Computed values

According to PBEsol, Ag3Cu3Sn2 in Pm (+3% biaxial strain in the (001) plane) has a length of lattice vector a of 5.223 Å, a length of lattice vector b of 4.654 Å, a lattice constant c of 5.485 Å, a ρ of 9.369 g/cm^3, a mean nearest-neighbor separation of 2.712 Å and a min. Sn–1NN distance of 2.702 Å.
At the PBEsol level, greenockite (cadmium(II) sulfide) ([112̄0] axis strained uniaxially by -2%) shows a length of lattice vector a of 4.138 Å, a lattice constant c of 6.754 Å, a ρ of 4.863 g/cm^3, a mean nearest-neighbor separation of 2.519 Å, a min. S–1NN distance of 2.519 Å and a d_max from S to its first coordination shell of 2.526 Å. Experimentally, unstrained CdS (P63mc) has a = 4.136, c = 6.714 Å. Experimentally, unstrained CdS (greenockite, hexagonal, P63mc) has a density of 4.82 g/cm³.
At the r2SCAN level, Nb₂CN in P4/mmm, no. 123 shows a length of lattice vector a of 3.145 Å, a lattice constant c of 4.444 Å, a ρ of 8.004 g/cm^3, a mean nearest-neighbor separation of 2.222 Å, a min. C–1NN distance of 2.222 Å and a d_max from C to its first coordination shell of 2.224 Å.
According to PBEsol, low-temperature 2H-barium manganese trioxide ([0001] axis strained uniaxially by +0.5%) has a length of lattice vector a of 9.830 Å, a lattice constant c of 4.917 Å, a ρ of 5.819 g/cm^3, a mean nearest-neighbor separation of 2.072 Å, a min. Ba–1NN distance of 2.773 Å and a d_max from Ba to its first coordination shell of 2.873 Å. In the lab, unstrained BaMnO3 (P63cm) shows a = 9.847, c = 4.808 Å (diffraction). In the lab, unstrained BaMnO3 (β, hexagonal, P63/mmc) shows a density of 6.07 g/cm³ (pycnometry).
According to PBEsol, B-niobia in C2/c, no. 15 ([010] axis strained uniaxially by +1.6%) has a length of lattice vector a of 12.74 Å, a length of lattice vector b of 4.965 Å, a lattice constant c of 5.522 Å, a ρ of 5.215 g/cm^3, a mean nearest-neighbor separation of 1.861 Å and a min. O–1NN distance of 1.802 Å. In experiments on Nb2O5 (C2/c), a = 12.73 Å (crystal structure determination, on the paper's own axes). In experiments on unstrained Nb2O5 (B, C2/c), the density is 5.29 g/cm³ (X-ray).
According to PBE, SiGe in Pm, no. 6 (+2% isotropic strain within the (001) plane) has a length of lattice vector a of 6.992 Å, a length of lattice vector b of 4.042 Å, a lattice constant c of 12.91 Å, a ρ of 3.666 g/cm^3, a mean nearest-neighbor separation of 2.428 Å and a min. Si–1NN distance of 2.373 Å.
According to PBE, La₂YTi₃O₉ in P3̄m1, no. 164 (external pressure of 8 GPa) has a length of lattice vector a of 5.494 Å, a lattice constant c of 6.707 Å, a ρ of 6.197 g/cm^3, a mean nearest-neighbor separation of 2.092 Å, a min. Ti–1NN distance of 1.939 Å and a d_max from Ti to its first coordination shell of 1.943 Å.
At the PBE level, InGaAl₂N₄ in P3m1, no. 156 ([0001] axis strained uniaxially by +3%) shows a length of lattice vector a of 3.232 Å, a lattice constant c of 10.98 Å, a ρ of 4.921 g/cm^3, a mean nearest-neighbor separation of 1.962 Å, a min. Ga–1NN distance of 1.994 Å and a d_max from Ga to its first coordination shell of 2.008 Å.
At the PBEsol level, Mg₂Zn₂SeTe₃ in Pm, no. 6 shows a length of lattice vector a of 7.468 Å, a length of lattice vector b of 4.326 Å, a lattice constant c of 7.585 Å, a ρ of 4.596 g/cm^3, a mean nearest-neighbor separation of 2.604 Å and a lattice parameter β (conventional cell) of 109.0 °.
At the PBE level, Tb₂MnCo₁₁P₇ in Pm, no. 6 shows a length of lattice vector a of 9.020 Å, a length of lattice vector b of 3.586 Å, a lattice constant c of 9.028 Å and a lattice parameter β (conventional cell) of 120.0 °.
According to PBE+U, V₃AsO₇ in R3m, no. 160 has a length of lattice vector a of 8.226 Å and a lattice constant c of 7.246 Å.
At the PBE level, Ag₂CuAl₂ in Immm, no. 71 (+1% isotropic strain within the (001) plane) shows a length of lattice vector a of 3.011 Å, a length of lattice vector b of 3.963 Å, a lattice constant c of 13.50 Å, a ρ of 6.870 g/cm^3, a mean nearest-neighbor separation of 2.661 Å and a min. Al–1NN distance of 2.602 Å.